First-principles data

At the PBEsol level, CaSn₃O₄ (Cm) (pressure: 2 GPa) (remark: doubtful) shows a hole conductivity effective mass (directional harmonic mean) of 1.058 mₑ.
At the PBE level, AuCNS (P63mc) (remark: without LO-TO splitting) shows an ω_max(Γ) of 2150 cm-1.
At the PBE level, Y₂GaAlO₆ (P6̄m2) shows a computed direct gap Eg,dir of 3.150 eV.
At the PET-OMat-S (machine-learned potential) level, NbPt₂Ti₃ (Pmc2₁) shows a volume per atom of 16.6 Å^3/atom.
According to PET-OMat-S (machine-learned potential), LiMg₆MnO₈ (P4/mmm) (under biaxial strain of +2% in the (100) plane) has a volume per atom of 9.8 Å^3/atom.
At the r2SCAN+rVV10 level, Ba₃Ti₂O₇ (Fmm2) ((001) biaxial strain, ε∥ = +2%, ε⊥ = 0) shows a computed band gap of 2.68 eV.
According to MACE-MPA-0 (machine-learned potential), Cd2Mg3Se3Te2 (R3m) has an enthalpy of formation of -0.88 eV/atom.
According to PET-MAD-S 1.6 (machine-learned potential), Y₃ScP₄ (Pm3̄m) has a lowest zone-center optical phonon frequency (negative if imaginary) of 96.01 cm-1.
According to PBE, NbO2 (Pbca) (+2% biaxial strain in the (001) plane, other dimensions held) has a DOS within ~0.4 eV of EF of 0.607 states/eV per atom, an energy difference ΔE with respect to the unstrained lattice of 14.21 meV per atom and a half-trace of the in-plane stress tensor (compression negative) of 10.09 GPa.
According to PBE, NaLiTa₂O₆ (R3) (ε_[112̄0] = -4.5%, uniaxial) has an energy difference ΔE with respect to the unstrained lattice of 14.61 meV per atom and a σ_uniaxial (tensile > 0) of -8.600 GPa.
At the r2SCAN level, HfTa₃C₄ (Pm3̄m) (under biaxial strain of +3% in the (111) plane) shows a lowest zone-center optical phonon frequency (negative if imaginary) of 125.2 cm-1.
At the r2SCAN level, CrNiTe₂ (P3̄m1) (remark: doubtful: it includes the strain energy of another functional's geometry) shows an enthalpy of formation of -0.20 eV/atom.
At the LDA level, WVC₂ (Pmm2) (remark: doubtful: it includes the strain energy of another functional's geometry) shows an enthalpy of formation of -0.21 eV/atom.
According to optB86b-vdW, PtTe (R3̄m) has a DOS within ~0.2 eV of EF of 0.475 states/eV per atom and a mean Fermi velocity ⟨vF⟩ of 8.393 10⁵ m/s.
According to PBEsol, MgGeN₂ (magnesium germanium nitride) (R3̄m) (with the lattice vectors of MgSnN₂) has a G_Hill of 60.59 GPa, a Hill-averaged Young's modulus of 146.3 GPa, a C11 of 203.5 GPa, a C12 of 59.59 GPa and a C13 of -9.75 GPa.
According to HSEsol, AgCuS (copper silver sulfide) (Cmcm) (ε_[100] = +2.4%, uniaxial) has a computed direct gap Eg,dir of 1.362 eV. Measurements on unstrained AgCuS (room-temperature orthorhombic (beta), Cmc21) find a band gap of 1.25 eV (powder, 300 K, diffuse reflectance).
According to r2SCAN, cubic cadmium(II) selenide (F4̄3m) has a bulk modulus K of 52 GPa. When CdSe (P63mc) is measured, the bulk modulus is 53 GPa.
According to PBEsol, Ca₂FeNbO₆ (P4/mmm) (remark: doubtful: it includes the strain energy of another functional's geometry) has an enthalpy of formation of -2.55 eV/atom.
According to HSEsol, a sheet of BiSb₃SeTe₅ (remark: doubtful) has an ionisation energy of 5.36 eV.
According to PBE+D3(BJ), Nb₂Mo₂Se₅Te₃ (Pm) (ε_[001] = -0.8%, uniaxial) has a length of lattice vector a of 5.949 Å, a b-axis lattice constant of 3.428 Å, a c-axis lattice parameter of 12.92 Å, a density of 7.280 g/cm3, a mean nearest-neighbour distance of 2.606 Å and a shortest center-to-vertex distance in the Mo coordination polyhedron of 2.541 Å.
According to rev-vdW-DF2, ordered GaTe₀.₅Se₀.₅ (R3m) (under biaxial strain of -1.2% in the (0001) plane) (remark: without LO-TO splitting) has an ω_max(Γ) of 286 cm-1.
According to HSE06@PBE, RbLiNb₂O₆ (R3) has a computed band gap of 5.95 eV.
At the PBEsol level, ordered Sc₀.₇₅Al₀.₂₅N (C2/m) shows a volume per atom of 10.5 Å^3/atom.
At the MACE-MPA-0+D3(BJ) (machine-learned potential) level, GaAl₂B₂As₅ (Imm2) (ε_[100] = -1%, uniaxial) (remark: without LO-TO splitting) shows an ω_max(Γ) of 459 cm-1.